Computed values

## In₄N₃Sb (space group Pmm2, orthorhombic)
DFT-PBE results
remark: doubtful
density of states within about 0.4 eV of the Fermi energy: 0.166 states/eV per atom

## Co₂PdNi₃ (space group P3m1, trigonal), -3% biaxial strain in the (0001) plane
DFT-r2SCAN results
density of states within about 0.4 eV of the Fermi energy: 0.969 states/eV per atom
spin polarisation near the Fermi level: -70.36 %
highest spin magnetic moment among all atomic sites: 1.953 μB

## FeCoB2 (space group Pmn21), neutral Fe vacancy, 32-atom cell
DFT-PBEsol results
density of states within about 0.4 eV of the Fermi energy: 0.655 states/eV per atom
spin polarisation near the Fermi level: -39.60 %
total spin moment per cell: 6.029 μB
highest spin magnetic moment among all atomic sites: 1.268 μB

## HfZrCN (space group R3m, rhombohedral), tin substituting for zirconium (Sn_Zr), 1-in-7 replacement
DFT (LDA) results
density of states within about 0.4 eV of the Fermi energy: 0.263 states/eV per atom

## TaMoSe₄, chlorine substituting for selenium (Cl_Se) (next to 1 Mo and 2 Ta) in a sheet, 1-in-24 replacement
DFT-PBE results
density of states within about 0.4 eV of the Fermi energy: 0.443 states/eV per atom

## HfTiGe2Si2 (space group F222)
DFT-PBE results
density of states within about 0.4 eV of the Fermi energy: 0.355 states/eV per atom

## SrPd₂AsP (space group I4mm, tetragonal), neutral vacant phosphorus site (Va_P), 25 atoms per supercell
DFT-PBEsol results
density of states within about 0.4 eV of the Fermi energy: 0.434 states/eV per atom

## NbWS₂Se₂ (space group P3m1, trigonal), neutral vacant selenium site (Va_Se) (next to 3 W), 24 atoms per supercell
GFN1-xTB (tight binding) results
density of states within about 0.4 eV of the Fermi energy: 0.582 states/eV per atom

## PaIr₃ (space group P4/mmm, tetragonal), neutral antisite iridium on the protactinium sublattice (Ir_Pa), 32-atom simulation cell, +2.4% equibiaxial strain parallel to (001)
DFT-r2SCAN results
density of states within about 0.4 eV of the Fermi energy: 0.705 states/eV per atom

## PdNiGeSi (space group Pmn2₁, orthorhombic), aluminum substituting for germanium (Al_Ge), 1-in-8 replacement
DFT-PBEsol results
density of states within about 0.4 eV of the Fermi energy: 0.284 states/eV per atom

## W₄S₃Te₅ (space group Pm, monoclinic)
rev-vdW-DF2 results
density of states within about 0.4 eV of the Fermi energy: 0.291 states/eV per atom

## pyrite-type palladium diantimonide, (1 1 1) facet, 11.2 Å slab
DFT-PBE results
density of states within about 0.4 eV of the Fermi energy: 0.446 states/eV per atom

## Zr2SSe2Te (space group P3m1), I substituting for Te (site 2 of 2), 1 in 8
DFT-r2SCAN results
density of states within about 0.4 eV of the Fermi energy: 0.312 states/eV per atom

## CGeSi₆ (space group P3m1, trigonal), phosphorus substituting for germanium (P_Ge), 1-in-4 replacement
DFT-PBEsol results
density of states within about 0.4 eV of the Fermi energy: 0.142 states/eV per atom

## TiIrO₄ (space group P4̄2₁m, tetragonal), indium substituting for titanium (In_Ti), 1-in-4 replacement
MS2 results
density of states within about 0.4 eV of the Fermi energy: 0.355 states/eV per atom

## La₄Au₂CuAgAl₁₂ (space group I4mm, tetragonal)
vdW-DF-cx results
density of states within about 0.4 eV of the Fermi energy: 0.294 states/eV per atom
enthalpy of mixing ΔH_mix from the P4mm end members La₂AuAgAl₆ and La₂AuCuAl₆: -0.910 meV per atom

## TaWS3Te (space group P3m1), Cr substituting for W, 1 in 4
DFT (LDA) results
remark: doubtful
density of states within about 0.4 eV of the Fermi energy: 0.388 states/eV per atom

## MoSiC₂ (space group P4̄m2, tetragonal), indium substituting for molybdenum (In_Mo), 1-in-8 replacement
DFT-PBE results
density of states within about 0.4 eV of the Fermi energy: 0.582 states/eV per atom

## Mo₃CP₂ (space group R32, rhombohedral), boron substituting for carbon (B_C), 1-in-4 replacement
DFT-r2SCAN results
density of states within about 0.4 eV of the Fermi energy: 0.409 states/eV per atom

## SnO (space group Pmmn), under -1.6% of biaxial strain in the (100) plane
DFT (LDA) results
remark: doubtful
density of states within about 0.4 eV of the Fermi energy: 0.055 states/eV per atom

## AlTaCSi (space group R3m, rhombohedral), germanium substituting for silicon (Ge_Si), 1-in-7 replacement
DFT-PBE results
density of states within about 0.4 eV of the Fermi energy: 0.284 states/eV per atom

## Ti₄Al₃Si₅ (space group Cm, monoclinic)
AM05 results
density of states within about 0.4 eV of the Fermi energy: 0.438 states/eV per atom

## WCo₂ (space group Fd3̄m, cubic)
rVV10 results
density of states within about 0.4 eV of the Fermi energy: 1.562 states/eV per atom

## Co4N (space group Pm-3m)
DFT-PBE results
density of states within about 0.4 eV of the Fermi energy: 1.221 states/eV per atom
spin polarisation near the Fermi level: -72.58 %
highest spin magnetic moment among all atomic sites: 1.929 μB
measured: Co4N (Pm-3m): ordered moment 1.48 μB (film, for Co, 300 K, XMCD)

## CoCrFeO₄ (space group Imma, orthorhombic)
DFT-PBE results
remark: not the ground state
density of states within about 0.4 eV of the Fermi energy: 0.572 states/eV per atom
spin polarisation near the Fermi level: -51.98 %
highest spin magnetic moment among all atomic sites: 2.786 μB
enthalpy of mixing ΔH_mix from the Fd3̄m end members CoFe₂O₄ and CoCr₂O₄: 2.652 meV per atom

## WGeSi (space group I4mm, tetragonal)
optB88-vdW results
density of states within about 0.4 eV of the Fermi energy: 0.198 states/eV per atom

## ZrCuSiAs (space group P4/nmm, tetragonal)
DFT-r2SCAN results
density of states within about 0.4 eV of the Fermi energy: 0.177 states/eV per atom

## Sn2Si3CGe4 (space group Imm2), V substituting for Si (site 3 of 3), 1 in 9
DFT-PBE results
density of states within about 0.4 eV of the Fermi energy: 0.231 states/eV per atom
spin polarisation near the Fermi level: 20.99 %
total spin moment per cell: 1.926 μB
highest spin magnetic moment among all atomic sites: 1.582 μB

## Nb2GaC MAX phase (space group P63/mmc), neutral Ga vacancy, 32-atom cell
DFT-PBE results
density of states within about 0.4 eV of the Fermi energy: 0.454 states/eV per atom

## W₃Mo (space group Cmmm, orthorhombic), zirconium substituting for tungsten (Zr_W) (site 4 of 4), 16.7% Zr doping
DFT-PBE results
density of states within about 0.4 eV of the Fermi energy: 0.590 states/eV per atom

## TiPdSi₂ (space group Pmc2₁, orthorhombic), neutral vacant silicon site (Va_Si) (next to 3 Pd, 2 Si and 4 Ti), 32 atoms per supercell
DFT-r2SCAN results
density of states within about 0.4 eV of the Fermi energy: 0.503 states/eV per atom

## Mo₃Si₅C₈ (space group P3m1, trigonal), nitrogen substituting for carbon (N_C) (site 4 of 8), 12.5% N doping
DFT (LDA) results
density of states within about 0.4 eV of the Fermi energy: 0.419 states/eV per atom